DFT-PBEsol run on lead metastannate (No. 148) finished: calculated largest eigenvalue gap in the neighborhood of the Fermi level = 2.896 eV, calculated energy of the lowest unoccupied state relative to the highest occupied state = 2.896 eV; vs observed: PbSnO3 (Fd-3m): band gap 2.8 eV (powder, UV-vis diffuse reflectance)
PBEsol+DMFT run on Sc5CoAg4 (No. 123) finished: largest persistent d-electron local moment in the paramagnet = 0.418 μ_B, largest instantaneous d-electron local moment = 1.481 μ_B, mass enhancement m*/m = 1.140
DFT-PBEsol run on Ti3GeO8 (P-4m2), neutral O interstitial, 48-atom cell, from the pure elements finished: E_form = 1.03 eV
rVV10 run on PtSeTe (No. 12) finished: near-Fermi-level density of states (DOS, window half-width ≈ 0.4 eV) = 0.371 states/eV per atom
WC run on Ni3Au2In2 (No. 166), (0001) slab, 6.7 Å thick (remark: doubtful) finished: near-Fermi-level density of states (DOS, window half-width ≈ 0.2 eV) = 0.571 states/eV per atom
PET-OMAD-S (machine-learned potential) run on InGa2Al2P5 (No. 119), Sn replacing Ga (SnGa), substituted fraction x = 1/6 finished: substitutional energy = 0.83 eV
hybrid DFT (HSE06) run on Bi2Ge2O7 (No. 12), (110) slab, 5.7 Å thick finished: calculated E_gap = 3.94 eV
MACE-MPA-0 (machine-learned potential) run on Hf10In3Sb3 (P-62m), neutral O interstitial, 32-atom cell, from the pure elements finished: E_form = -4.99 eV
DFT-PBEsol run on ScInZnSe3 (No. 63) finished: atomic volume = 23.4 Å^3/atom
r²SCAN+rVV10 run on Ni3Cu2Al (No. 164), (0001) slab, 6.2 Å thick finished: calculated E_gap = 0.00 eV
DFT-PBEsol run on Rh5Zn4Si (No. 123), (101) slab, 11.6 Å thick finished: near-Fermi-level density of states (DOS, window half-width ≈ 0.2 eV) = 0.561 states/eV per atom
vdW-DF-cx run on D022 titanium trialuminide finished: near-Fermi-level density of states (DOS, window half-width ≈ 0.4 eV) = 0.453 states/eV per atom
DFT (r2SCAN) run on Y3Zn9Al2 (No. 12), neutral Zn vacancy (VZn) (8-fold site), supercell of 28 atoms finished: mean outward relaxation of the nearest neighbours around the defect = -0.037 angstrom, maximum host-atom displacement Δr_max = 0.051 angstrom
hybrid DFT (HSE06) run on Y2FePt3Ge4 (No. 115), Ir replacing Pt (IrPt) (4-fold site), substituted fraction x = 1/12 finished: near-Fermi-level density of states (DOS, window half-width ≈ 0.4 eV) = 0.332 states/eV per atom
DFT-PBEsol run on ordered Hf0.5Ti4.5Ge3 (No. 149), As replacing Ge (AsGe), substituted fraction x = 1/12 finished: substitutional energy = -0.56 eV
HSE12 run on Nb4Rh (No. 166), neutral Rh vacancy (VRh), supercell of 35 atoms finished: near-Fermi-level density of states (DOS, window half-width ≈ 0.4 eV) = 0.577 states/eV per atom